First-principles data

Q: What does MS1 give for tetragonal diplatinum silicide ((100) in-plane biaxial strain of -2.4%)?
A: The cell volume per atom is 15 Å3/atom.
As measured, unstrained Pt2Si (I4/mmm) has a volume of 15.49 Å³/atom (diffraction).

Q: What does WC give for infinite-layer CaCuO2 ((110) in-plane biaxial strain of +0.8%)?
A: The density of electronic states g(E) within roughly 0.2 eV on either side of the Fermi level is 0.177 states/eV per atom, the average Fermi velocity is 6.666 10⁵ m/s, the strain energy per atom is 1.219 meV per atom and the mean biaxial stress (tension positive) is 2.078 GPa.

Task: estimate the r2SCAN result for LuAgSSe (R-3m) ((11-20) in-plane biaxial strain of +1.5%).
Answer: calculated bandgap 1.7 eV

Task: estimate the PBEsol result for Zr2Ir2BiSb (P-4m2).
Answer: C13 111.8 GPa, C33 244.3 GPa, C44 68.87 GPa, Poisson's ratio νH in the Hill approximation 0.310, longitudinal sound velocity vl (polycrystalline) 4.599 km s⁻¹ and transverse elastic wave velocity in the polycrystal 2.416 km s⁻¹

Q: What does MACE-MPA-0 (machine-learned potential) give for YAlCO (R-3m)?
A: The C44 is 92.08 GPa, the Poisson's ratio νH in the Hill approximation is 0.258, the longitudinal sound velocity vl (polycrystalline) is 7.920 km s⁻¹, the transverse elastic wave velocity in the polycrystal is 4.525 km s⁻¹ and the θD from the mean sound velocity is 627.5 K.

Q: What does PBEsol give for CoGaS (Pmn21)?
A: The cell volume per atom is 14 Å3/atom.

Task: estimate the PBEsol+D3 result for Cs2SrCdCl6 (Fm-3m) ((110) in-plane biaxial strain of +0.8%).
Answer: calculated direct band gap 4.227 eV

Task: estimate the PBEsol result for Cs3LaSc2S6 (Cm).
Answer: transverse elastic wave velocity in the polycrystal 2.385 km s⁻¹ and θD from the mean sound velocity 263.4 K

Task: estimate the rVV10 result for 1T-molybdenum ditelluride.
Answer: calculated bandgap 0.0 eV
Experiment gives MoTe2 (P63/mmc) a band gap of 0.85 eV (ionic gate spectroscopy).

Q: What does r2SCAN give for HfTa5C6 (P-3m1)?
A: The cell volume per atom is 11 Å3/atom.

Q: What does BLYP give for Nb2V2CN3 (Pm)?
A: The density of electronic states g(E) within roughly 0.2 eV on either side of the Fermi level is 0.533 states/eV per atom.

Task: estimate the r2SCAN result for scheelite strontium tungstate (I41/a) ([110] axis strained by +1.6%, remaining dimensions unchanged).
Answer: static dielectric constant 9
Experiment gives unstrained SrWO4 (scheelite, I41/a) a static permittivity of 8.1 (ceramic, at microwave frequency).

Task: estimate the PBEsol result for Li3SbTe4 (I-42m).
Answer: cell volume per atom 31 Å3/atom

Q: What does PBEsol give for ScPd2Ag (P4/mmm) (on the lattice of ScPd2Cu)?
A: The lowest zone-center optical phonon frequency (negative if imaginary) is 154.4 cm-1, the e-ph resistivity at 300 K (I ∥ ab) is 10.22 micro-ohm cm, the c-axis ρe-ph at 300 K is 10.38 micro-ohm cm, the λ is 0.055 and the electron mean free path at 300 K is 60.09 nm.

Task: estimate the AM05 result for Zr2Co2Ag (Immm) ((001) in-plane biaxial strain of -0.75%).
Answer: density of electronic states g(E) within roughly 0.2 eV on either side of the Fermi level 0.922 states/eV per atom, spin polarization near the Fermi level -2.65 % and highest spin moment of any atom 0.219 μ_B

Q: What does WC give for SrAl2Te4 (I422) ((001) in-plane biaxial strain of -2.25%)?
A: The calculated direct band gap is 1.488 eV.

Q: What does r2SCAN give for Ga2AlP2As (Imm2) (remark: doubtful)?
A: The electron band mass is 0.37 mₑ.

Q: What does optB86b-vdW give for MgScCu (P-62m)?
A: The cell volume per atom is 18 Å3/atom.

Q: What does HSE06 give for CsNa2InCl6 (R3)?
A: The lowest zone-center optical phonon frequency (negative if imaginary) is 29.10 cm-1.

Task: estimate the LDA result for Bi4As2Se3S (Cm) (remark: doubtful: it includes the strain energy of another functional's geometry).
Answer: formation enthalpy -0.2 eV atom⁻¹

Q: What does PBEsol give for tellurium (Te) (Pm-3m)?
A: The cell volume per atom is 31 Å3/atom.
As measured, Te (P3121) has a volume of 33.99 Å³/atom (diffraction).

Task: estimate the PBEsol result for RbZnScBr6 (P312) (remark: doubtful).
Answer: electron band mass 1.05 mₑ

Task: estimate the PBEsol result for Ti4NiAl (I422).
Answer: formation enthalpy -0.2 eV atom⁻¹

Task: estimate the r2SCAN+SOC result for TiNbMoCu (F-43m) ((001) in-plane biaxial strain of -1%).
Answer: density of electronic states g(E) within roughly 0.2 eV on either side of the Fermi level 0.940 states/eV per atom, average Fermi velocity 3.442 10⁵ m/s, strain energy per atom 1.621 meV per atom and mean biaxial stress (tension positive) -1.644 GPa

Task: estimate the PBEsol+D3(BJ) result for Sr2IrH5 (I4mm) (+1.2% uniaxial strain along [001]) (remark: without LO-TO splitting).
Answer: top zone-centre optical mode 1955 cm-1

Q: What does rev-vdW-DF2 give for Sn2PtS4Se2 (C2/m) ((100) in-plane biaxial strain of +1%)?
A: The strain energy per atom is 0.905 meV per atom and the mean biaxial stress (tension positive) is 0.624 GPa.

Q: What does LDA give for Ir2CuAl (P4mm) (remark: doubtful: it includes the strain energy of another functional's geometry)?
A: The formation enthalpy is -0.2 eV atom⁻¹.

Task: estimate the SevenNet-l3i5 (machine-learned potential) result for SrBi2HfO6 (R3) (at 9 GPa).
Answer: cell volume per atom 15 Å3/atom

Q: What does optPBE-vdW give for LuCuSe2 (R-3m)?
A: The formation enthalpy is -1.1 eV atom⁻¹.

Task: estimate the HLE17 result for ordered W0.25Mo0.75S2 (P-6m2) (+1.12% [1-100]/[0001] shear strain).
Answer: calculated direct band gap 1.349 eV

Q: What does DSH give for KMgCuSe2 (P2/c) (at 6 GPa)?
A: The calculated direct band gap is 3.763 eV.

Task: estimate the TPSSh result for NaGaTe2 (I-42d).
Answer: calculated bandgap 2.2 eV